CuAu3 (Pm-3m): theory against experiment

### Band gap
| source | value | notes |
|---|---|---|
| PBEsol | 0.00 eV | calculated |
| SOGGA | 0.00 eV | calculated |
| PBE | 0.00 eV | calculated |
| PBE+D3 | 0.00 eV | calculated |
| r²SCAN+D4 | 0.00 eV | calculated |
| LDA | 0.00 eV | calculated |
| MS0 | 0.00 eV | calculated |
| HSE06 | 0.00 eV | calculated |
| TM | 0.00 eV | calculated |
| rev-vdW-DF2 | 0.00 eV | calculated |
| TASK | 0.00 eV | calculated |
| mBEEF | 0.00 eV | calculated |
| OFR2 | 0.00 eV | calculated |
| r2SCAN | 0.00 eV | calculated |
| measured | 0 eV | ordered L1_2, metallic, no gap |

### Lattice constant a
| source | value | notes |
|---|---|---|
| PBEsol | 3.974 Å | calculated |
| PBE | 4.045 Å | calculated |
| r2SCAN | 4.011 Å | calculated |
| measured | 4.088 Å | diffraction |

### Volume
| source | value | notes |
|---|---|---|
| HSE06 | 16.29 Å³/atom | calculated |
| LDA | 15.35 Å³/atom | calculated |
| r2SCAN | 16.13 Å³/atom | calculated |
| CHGNet 0.3.0 (machine-learned potential) | 16.65 Å³/atom | calculated |
| EAM (force field) | 15.3 Å³/atom | calculated |
| r²SCAN+D3(BJ) | 16.09 Å³/atom | calculated |
| PBEsol | 15.69 Å³/atom | calculated |
| PET-OMat-S (machine-learned potential) | 16.48 Å³/atom | calculated |
| SevenNet-l3i5 (machine-learned potential) | 16.66 Å³/atom | calculated |
| HISS | 16.25 Å³/atom | calculated |
| MS0 | 15.45 Å³/atom | calculated |
| PBE | 16.68 Å³/atom | calculated |
| SOGGA | 15.44 Å³/atom | calculated |
| WC | 15.87 Å³/atom | calculated |
| measured | 17.07 Å³/atom | diffraction |